DFT results

Crystal, Space group, System, Method, Average volume per atom [Å3/atom], experiment
tetragonal MgS2, I4/mcm, -, DFT-r2SCAN, 17.5, -
rhombohedral InSiTe3, R-3, -, HSE06+D3, 28.9, -
orthorhombic WReB2, Amm2, spin-restricted, DFT-r2SCAN, 10.2, -
tetragonal VFe3, P4/mmm, -, DFT-r2SCAN, 12.1, -
monoclinic NpAsTe, P21/m, -, DFT-r2SCAN, 26.7, -
CsAgCl2, P4/nmm, -, DFT-r2SCAN, 31.6, CsAgCl2 (Cmcm): volume = 29.84 Å³/atom (diffraction)
Mn2CoGe2, Pnma, -, DFT-r2SCAN, 14.3, -
monoclinic PbCl4, C2/c, -, DFT-PBE, 43.8, -